Calculated properties

DFT-r2SCAN run on KGaS2 [I-42d] finished: volume per atom = 25.2 Å^3/atom
DFT-r2SCAN run on Ta2Te2O9 [Pbcn] finished: volume per atom = 13.4 Å^3/atom [measured: Ta2Te2O9 (P21/c): volume 14.55 Å³/atom (diffraction)]